Simulation summary

formula, space group, experiment, method, remark, result
pyrochlore KO6Os2, -, a = 10.099 Å (β-pyrochlore), LAK, -, lattice constant a 10.160 Å
GdScS3, Pnma, "a = 7.036, b = 9.457, c = 6.383 Å (diffraction, on the paper's own axes)", LAK, -, lattice constant a 7.089 Å; lattice constant b 9.643 Å; c-axis length 6.507 Å
orthorhombic erbium orthoferrite, -, "a = 5.252, b = 5.576, c = 7.579 Å (orthorhombic distorted perovskite, Pbnm setting, diffraction, on the paper's own axes)", PBEsol, -, lattice constant a 5.580 Å; lattice constant b 7.470 Å; c-axis length 5.158 Å
Lu5In3 intermetallic, #193, -, vdW-DF2, -, lattice constant a 9.027 Å; c-axis length 6.515 Å
yellow-phase CsSnI3, Pnma, "a = 10.35, b = 4.763, c = 17.684 Å (300 K, diffraction, on the paper's own axes)", HSEsol, -, lattice constant a 10.429 Å; lattice constant b 4.693 Å; c-axis length 17.588 Å
Rb2TeI6, Fm-3m, -, rVV10, -, lattice constant a 11.647 Å
celestite (strontium sulfate), -, "a = 8.377, b = 5.35, c = 6.873 Å (diffraction, on the paper's own axes)", PBE, -, lattice constant a 8.460 Å; lattice constant b 5.461 Å; c-axis length 6.971 Å
hcp zinc, -, "a = 2.66, c = 4.95 Å (hcp)", HSEsol, -, lattice constant a 2.605 Å; c-axis length 4.969 Å
palladium thiophosphate, #164, "a = 6.836, c = 7.239 Å (trigonal, single crystal)", revPBE+D3, -, lattice constant a 6.646 Å; c-axis length 7.221 Å
ScCu2 intermetallic, #139, -, HSEsol, -, lattice constant a 3.260 Å; c-axis length 8.296 Å
FeSi-type osmium monosilicide, #198, "a = 4.729 Å (cubic FeSi type, 300 K)", revPBE, -, lattice constant a 4.803 Å
CeNaP2Se6, #14, -, LDA, -, lattice constant a 11.808 Å; lattice constant b 7.545 Å; c-axis length 11.410 Å; unit-cell angle β 111.72 deg
RhSn2, I4/mcm, "a = 6.398, c = 5.643 Å (CuAl2 type, quenched from above 500 C)", PBEsol, -, lattice constant a 6.406 Å; c-axis length 5.663 Å
BFeO4Pb, #62, "a = 6.984, b = 5.974, c = 8.345 Å (diffraction, on the paper's own axes)", r²SCAN+D4, -, lattice constant a 6.912 Å; lattice constant b 5.961 Å; c-axis length 8.447 Å
ScPd intermetallic, #221, a = 3.283 Å (CsCl type), AM05, -, lattice constant a 3.267 Å
rubidium tetrachlorocuprate, #64, "a = 15.54 Å (295 K, neutron powder diffraction, on the paper's own axes)", revTPSS, -, lattice constant a 15.791 Å; lattice constant b 7.176 Å; c-axis length 7.175 Å
Heusler InPd2Zr, -, "a = 6.536 Å (L2_1 Heusler, polycrystal, powder XRD)", PBEsol, -, lattice constant a 6.532 Å
C14 CaMg2, -, "a = 6.22, c = 10.1 Å (MgZn2 type (C14))", revPBE+D3, -, lattice constant a 6.112 Å; c-axis length 9.886 Å
cesium arsenide, #185, "a = 10.783, c = 11.147 Å (293 K, diffraction)", HSEsol, -, lattice constant a 10.671 Å; c-axis length 11.066 Å
FePb4S14Sb6, #14, -, HSEsol, -, lattice constant a 3.996 Å; lattice constant b 19.027 Å; c-axis length 15.565 Å; unit-cell angle β 91.77 deg
CsCl-type GaRu, -, a = 3.01 Å (diffraction), B3LYP, -, lattice constant a 3.038 Å
AsSe2Tl, #14, -, HSEsol, -, lattice constant a 6.223 Å; lattice constant b 23.654 Å; c-axis length 12.472 Å; unit-cell angle β 108.74 deg
iridium(III) sulfide, #60, -, HSE06, -, lattice constant a 8.448 Å; lattice constant b 5.999 Å; c-axis length 6.142 Å
SiS2-type beryllium bromide, -, "a = 5.569, b = 10.405, c = 5.543 Å (diffraction, on the paper's own axes)", OFR2, -, lattice constant a 5.567 Å; lattice constant b 10.424 Å; c-axis length 5.525 Å
Bi3(TeO6)(BO3), P63, "a = 8.751, c = 5.898 Å (293 K, diffraction)", r²SCAN+rVV10, -, lattice constant a 8.742 Å; c-axis length 5.829 Å
BaEr2CuO5, Pnma, "a = 12.12, b = 5.613, c = 7.093 Å (diffraction, on the paper's own axes)", HSE06, -, lattice constant a 12.050 Å; lattice constant b 5.610 Å; c-axis length 7.092 Å
strontium bismuth oxide Sr2Bi2O5, #62, "a = 14.307 Å (powder XRD, on the paper's own axes)", r²SCAN, -, lattice constant a 14.399 Å; lattice constant b 6.181 Å; c-axis length 7.663 Å
rhodium triarsenide, #204, a = 8.443 Å, rVV10, -, lattice constant a 8.668 Å
1:2 ordered perovskite barium magnesium niobate, -, "a = 5.776, c = 7.089 Å (hexagonal perovskite, ceramic, 298 K)", PBEsol, -, lattice constant a 5.751 Å; c-axis length 7.059 Å
barium yttrium indium selenide Ba2YInSe5, #36, "a = 4.252, b = 18.74, c = 13.271 Å (153 K, diffraction, on the paper's own axes)", PBE0, -, lattice constant a 4.277 Å; lattice constant b 19.009 Å; c-axis length 13.430 Å
Cr2K3P3S12, #14, -, vdW-DF-cx, it relaxed far from the starting structure, lattice constant a 9.689 Å; lattice constant b 12.003 Å; c-axis length 19.237 Å; unit-cell angle β 113.50 deg
B11Ba4FO20, #36, "a = 18.811, b = 10.715, c = 8.603 Å (296 K, diffraction, on the paper's own axes)", SCAN, -, lattice constant a 18.791 Å; lattice constant b 10.717 Å; c-axis length 8.617 Å